Crystal; Symmetry; System; Method; Remark; Calculated band gap [eV]; measured
AsF5; I4/m, No. 87; biaxially strained by +0.8% in the (001) plane; PBE+D3(BJ); -; 3.7; -
Hf3WC4 (hafnium tungsten carbide); Pm-3m, No. 221; same cell size and shape as Nb3WC4; PBEsol; -; 0.0; -
Cd4SeTe5Zn2; Pmm2, No. 25; biaxially strained by +0.8% in the (010) plane; PBE0@PBE; -; 2.0; -
ordered Ba0.5Sr0.5HfO3; P4/mmm, No. 123; biaxially strained by +2% in the (001) plane; HSE06@PBE; -; 5.2; -
ordered AlP0.5As0.5; R3m, No. 160; -; PBE0; -; 2.8; -
ordered BiGa0.5In0.5O3; P-6m2, No. 187; -; HSE06@PBE; -; 2.3; -
ordered Hf0.5Zr0.5O2; P-4m2, No. 115; -; HSE06; -; 5.9; -
ZrTe2O8; -; sheet, on the lattice of ZrMo2O8; PBEsol; doubtful; 2.6; -
Zr4Nb3N7 (zirconium niobium nitride); C2/m, No. 12; -; LDA; -; 0.0; -
O3Te; R-3c, No. 167; biaxially strained by -1.5% in the (0001) plane; GW (G₀W₀@PBE); -; 2.8; unstrained O3Te (R-3c): band gap 3.1 eV (reanalysis of a published diffuse reflectance spectrum)
B3PSb2; P3m1; -1% biaxial strain in the (0001) plane; HSE06+D3(BJ); -; 1.0; -
TiNbO4 (titanium niobium oxide); R-3m, No. 166; -; LDA; -; 0.0; -